VCrSe2 [C2/m, no. 12], +2% (001) biaxial strain by DFT (PBEsol) -> calculated band gap 0.00 eV
HgO [P3221], +1.5% uniaxial strain along [1-100] by GW (G0W0 from PBE) -> calculated band gap 2.24 eV [lab value: unstrained HgO (Pnma): band gap = 2.15 eV (300 K)]
tausonite (strontium titanate), -0.75% (001) biaxial strain by DFT (PBEsol) (remark: without LO-TO splitting) -> highest optical phonon frequency at Γ 552 cm^-1 [lab value: unstrained SrTiO3 (cubic perovskite, Pm-3m): highest zone-centre phonon = 546 cm⁻¹ (earlier experimental reports)]
Si2GeO6 [C2] by DFT-LDA -> formation energy from the elements -2.64 eV per atom